* monoclinic Zn4SnGeO8 (space group C2/m): DFT-PBEsol formation energy -1.6 eV per atom
* orthorhombic ordered Sn0.1Ge0.1Si0.8 (space group Imm2), -1% uniaxial strain along [001]: DFT-r2SCAN calculated smallest direct gap 0.375 eV
* hexagonal Kr (krypton) (space group P63/mmc), +1% uniaxial strain along [1-100]: r²SCAN+D3(BJ) hole mass (harmonic mean over directions) 2.286 m_e, energy relative to the unstrained cell 0.072 meV/atom, uniaxial stress, positive in tension 0.048 GPa
* MnFe4Pt3 (space group Pm), -2% biaxial strain in the (001) plane: PBEsol+DMFT largest lasting moment of a d shell in the paramagnet 2.280 μB, largest instantaneous moment of a d shell 2.730 μB
* tetragonal NbIr2Al3 (space group P4/mmm): PET-OMat-S (machine-learned potential) elastic constant C44 118.1 GPa, Poisson's ratio (Hill average) 0.274, longitudinal speed of sound in a polycrystal 5.542 km/s, transverse speed of sound in a polycrystal 3.091 km/s, elastic Debye temperature 417.5 K
* orthorhombic LaNi4Si (space group Cmmm): BLYP (remark: doubtful: it includes the strain energy of another functional's geometry) formation energy -0.4 eV per atom
* rhombohedral MgBeMn2Te4 (space group R3m): MACE-MPA-0 (machine-learned potential) (remark: not the ground state) bulk modulus 39 GPa
* monoclinic Y4Ga5Ge (space group C2/m): DFT-PBEsol volume 21 Å³ per atom
* tetragonal TaFe2Al (space group P4/mmm), on the lattice of VFe2Al: DFT-r2SCAN (remark: without LO-TO splitting) highest zone-center phonon 455 cm⁻¹
* monoclinic Ga2SeSTe (space group Cc), +4.5% shear strain between [010] and [001]: mTASK hole mass (harmonic mean over directions) 0.660 m_e, median energy of the optical transitions 6.687 eV
* tetragonal Pt5Cu3 (space group P4/mmm): r²SCAN+SOC density of states within about 0.2 eV of the Fermi level 0.980 states/eV per atom
* hexagonal RbCdCO3F (space group P-6m2), on the lattice of KCdCO3F: HSE06@PBE calculated smallest direct gap 3.746 eV; vs lab value: unstrained RbCdCO3F (P-6m2): optical gap 5.05 eV (powder, diffuse reflectance)
* orthorhombic Zn2OCl2 (space group Fddd), +1% uniaxial strain along [001]: DFT-PBEsol electron effective mass 0.29 electron masses
* trigonal LuZrSbO6 (space group P312), on the lattice of LaZrSbO6: SevenNet-l3i5 (machine-learned potential) bulk modulus 86 GPa
* Cs2Hg2Te3 (space group C2/m): WC (remark: doubtful) hole mass (harmonic mean over directions) 0.336 m_e
* Ir2CoZn (space group C2/m), spins 120° spiral: DFT (LDA) calculated band gap 0.0 eV
* SnMoSe4 (space group Cm): r²SCAN+rVV10 density of states within about 0.2 eV of the Fermi level 0.412 states/eV per atom
* tetragonal AgCu2SbTe4 (space group I-42m): SevenNet-l3i5 (machine-learned potential) (remark: without LO-TO splitting) highest zone-center phonon 165 cm⁻¹
* monoclinic BaHo2Ni2O7 (space group C2/m): PBE+U volume 12 Å³ per atom
* monoclinic LaYSi2O7 (space group C2/m), C2 order with 67% unlike pairs: DFT-HSE06 calculated band gap 6.4 eV
* orthorhombic KLaTi2O6 (space group Amm2): SCAN electron effective mass 0.70 electron masses
* trigonal TiV3S2Se4Te2 (space group P3m1): r²SCAN+D3(BJ) volume 21 Å³ per atom
* orthorhombic In3GaP2As2 (space group Amm2): DFT-r2SCAN density 5.068 g/cm³, mean distance to the nearest neighbour 2.500 Å, lattice constant a 4.158 Å, lattice constant b 8.350 Å, lattice constant c 11.81 Å, mean distance from the As site to its 4 nearest neighbours 2.582 Å
* Ga2B2N3As (space group P3m1), at 2 GPa: r²SCAN+rVV10 change in volume -5.124 %